WC predicts that CdZn2Se3 [P3m1, trigonal] (at a pressure of 1.5 GPa) has a calculated bandgap of 0.8 eV.
HSE06 gives Hg5S3Se2 [R3m] a calculated bandgap of 0.0 eV.
As measured, unstrained Si3N4 (P31c) has an optical gap of 5.6 eV (powder, diffuse reflectance edge). HSEsol predicts that alpha-Si3N4 (+4.5% biaxial strain parallel to (11-20)) has a calculated bandgap of 5.8 eV.
Measurements on Zn2GeO4 (R-3) find a band gap of 4.68 eV. HSE06 gives cubic spinel Zn2GeO4 a calculated bandgap of 3.5 eV.
DD-r²SCANH+SOC gives Ga4Te5S [Cm, monoclinic] a calculated bandgap of 1.7 eV.
r2SCAN predicts that ScGaO3 [Pcca] has a calculated bandgap of 4.3 eV.
r2SCAN gives AlBNP [Pmm2, orthorhombic] (-3% biaxial strain parallel to (010)) a calculated bandgap of 0.0 eV.
PBEsol gives LiBiS2 [R-3m] (+1.5% biaxial strain in the (0001) plane, other dimensions held) a calculated bandgap of 1.3 eV.
HSE06 gives Y3Rh2Ag [P4/mmm, tetragonal] (using the Sc3Rh2Ag cell parameters) a calculated bandgap of 0.0 eV.
r2SCAN predicts that Sr2OIBr [Ima2, orthorhombic] has a calculated bandgap of 4.1 eV.
r²SCAN+SOC predicts that Tl4H3F [I4/mmm] has a calculated bandgap of 0.0 eV.
Experimentally, VB (Cmcm) has a band gap of 0 eV (metallic, no gap). r2SCAN gives VB [Pnma, orthorhombic] a calculated bandgap of 0.0 eV.
DD-r²SCANH predicts that CaMgCd2O4 [Cmmm, orthorhombic] has a calculated bandgap of 2.8 eV.
DD-r²SCANH gives Be2CuScTe4 [I-42m] a calculated bandgap of 2.1 eV.
LDA predicts that Pt9CdIn2 [P-3m1, trigonal] has a calculated bandgap of 0.0 eV.
PBEsol gives InGaAsSb [Pmm2, orthorhombic] (-4.5% uniaxial deformation along [100]) a calculated bandgap of 0.0 eV.
As measured, unstrained CuGaS2 (I-42d) has a band gap of 2.33 eV. MGGAC gives chalcopyrite CuGaS2 [I-42d] (-3% uniaxial strain along [110]) a calculated bandgap of 1.7 eV.
HSE06 predicts that Mg2CdHgZn2Te6 [P2, monoclinic] (-1.2% biaxial strain parallel to (001)) has a calculated bandgap of 1.1 eV.
LAK predicts that Cs4TlI4Cl [I4, tetragonal] (+1.6% uniaxial deformation along [100]) has a calculated bandgap of 4.0 eV.
MS2 gives Ti3AsN2 [P63/mmc] (on the lattice of Ti3AuN2) a calculated bandgap of 0.0 eV.
HSE06 gives SrGeF6 [Fm-3m] a calculated bandgap of 8.7 eV.
r2SCAN gives K2CsSbO4 [I-4, tetragonal] a calculated bandgap of 3.3 eV.
PBEsol predicts that AgCuO2 [Pmna, orthorhombic] has a calculated bandgap of 0.0 eV.
HSE06 predicts that Zr3AgZn2 [P4/mmm, tetragonal] has a calculated bandgap of 0.0 eV.
DD-r²SCANH predicts that Hf3SiO8 [Immm, orthorhombic] has a calculated bandgap of 5.4 eV.
HSE06 predicts that ZrNbV4 [F-43m, cubic] (-1% uniaxial deformation along [111]) has a calculated bandgap of 0.0 eV.
HISS predicts that Co4SiGe [P4/mmm] has a calculated bandgap of 0.0 eV.
r2SCAN predicts that Lu5In [P4/mmm, tetragonal] (using the Y5In cell parameters) has a calculated bandgap of 0.0 eV.
optB88-vdW predicts that Pt3SiGe4 [R3m, rhombohedral] has a calculated bandgap of 0.0 eV.
PBEsol gives BaRh2Sn [R-3m] (-0.75% uniaxial strain along [0001]) a calculated bandgap of 0.0 eV.
HSE06 gives MgNiO2 [I4_1/amd, tetragonal] (-1% biaxial strain parallel to (001)) (remark: not the ground state) a calculated bandgap of 3.4 eV.
GW (G0W0@HSE06) predicts that scheelite-type YAsO4 [I41/a] has a calculated bandgap of 7.5 eV.